[PBEsol] SrCaAuSb (No. 119): largest normal-mode wavenumber at the simulation cell's Brillouin-zone center = 189.3 cm⁻¹, mixing energy relative to Sr2AuSb and Ca2AuSb in the Fm-3m structure = 13.45 meV atom⁻¹
[HSE06] Be2CdZn2Te5 (No. 160) (remark: doubtful: it includes the strain energy of another functional's geometry): enthalpy of formation = -0.51 eV/atom
[r2SCAN] Be2PN3 (Cmc21), at 10 GPa: average volume per atom = 7.5 Å3/atom
[PET-OMAD-S (machine-learned potential)] Ba2Cu (No. 164): enthalpy of formation = 0.12 eV/atom
[r2SCAN] YAgSSe (No. 35): hole conductivity effective mass (directional harmonic mean) = 0.601 m_0
[MACE-MPA-0 (machine-learned potential)] VPd (No. 51), uniaxial strain ε = -0.75% along [100] (remark: without LO-TO splitting): ω_max(Γ) = 204 cm⁻¹
[AM05] RhSn2 (No. 140), biaxially strained by +2% in the (001) plane: average volume per atom = 19.8 Å3/atom; vs measured: unstrained RhSn2 (I4/mcm): volume = 19.37 Å³/atom (diffraction)
[HSE12] BaCuAgVS4 (C2): largest single-site spin moment (m_max) = 1.013 Bohr magnetons
[r²SCAN0] RbAuS (No. 63), lattice fixed to that of CsAuS: calculated Eg (direct) = 3.943 eV
[PET-OMat-S (machine-learned potential)] TiPd (P4/nmm): enthalpy of formation = -0.53 eV/atom
[r2SCAN] Ga2AlInAs3Sb (No. 8), biaxially strained by +2% in the (100) plane: strain energy per atom = 8.857 meV atom⁻¹, average in-plane stress (tensile positive) = 2.677 GPa
[r2SCAN] Ca4Au4AsP3 (Imm2): lowest optical-branch frequency at the BZ center (negative for an imaginary mode) = 49.67 cm⁻¹
[r2SCAN] In3Ga2Al2As7 (No. 160) (remark: without LO-TO splitting): ω_max(Γ) = 374 cm⁻¹
[r²SCAN+rVV10] NaInBr4 (No. 82): enthalpy of formation = -1.40 eV/atom
[HSE06] Sc4GeSe2S (No. 10): average volume per atom = 19.8 Å3/atom
[HSE06] GaAl2N2P (No. 119) (remark: doubtful: it includes the strain energy of another functional's geometry): enthalpy of formation = -0.68 eV/atom
[PBEsol] MgSc3Ag2 (P4/mmm), on the lattice of MgSc3Pd2: calculated bandgap = 0.00 eV
[AM05+SOC] VHfS4 (No. 187): net spin moment = 0.12 μ_B/atom
[B3LYP] Ga2Al3P3Sb2 (No. 160): calculated bandgap = 0.91 eV
[LDA] LuSc3S4F4 (No. 107), biaxially strained by +2.25% in the (110) plane: calculated bandgap = 0.39 eV
[r2SCAN] InGa3Sb2As2 (R3m): average volume per atom = 27.2 Å3/atom
[AM05+U] 15R-ZnS (R3m), +1.6% biaxial strain in the (0001) plane: strain energy per atom = 4.481 meV atom⁻¹, average in-plane stress (tensile positive) = 2.393 GPa
[r2SCAN] TaAl2F8 (No. 12) (remark: doubtful: it includes the strain energy of another functional's geometry): enthalpy of formation = -2.92 eV/atom
[MS-B86bl] Mg8Ir2MnCu (No. 89) (remark: not the ground state): enthalpy of formation = -0.16 eV/atom